{"formula": "MgCd2MnS4", "sg": "Pm", "case": "+3.6% shear strain between [100] and [001]", "xc": "DFT-PBEsol", "net magnetic moment μ [μB per atom]": 0.62}
{"formula": "Cr3Li3SiO8", "sg": "P2, no. 3", "xc": "PBE+U", "net magnetic moment μ [μB per atom]": 0.20}
{"formula": "Na2Mn2CS", "sg": "P4mm", "xc": "LAK", "net magnetic moment μ [μB per atom]": 0.65}
{"formula": "CuLi2O2", "sg": "Immm, no. 71", "experiment": "saturation moment per atom = 0.198 μB (single crystal, in a saturating field, 1.45 K, pulsed-field magnetization to 60 T)", "xc": "DFT-r2SCAN", "net magnetic moment μ [μB per atom]": 0.20}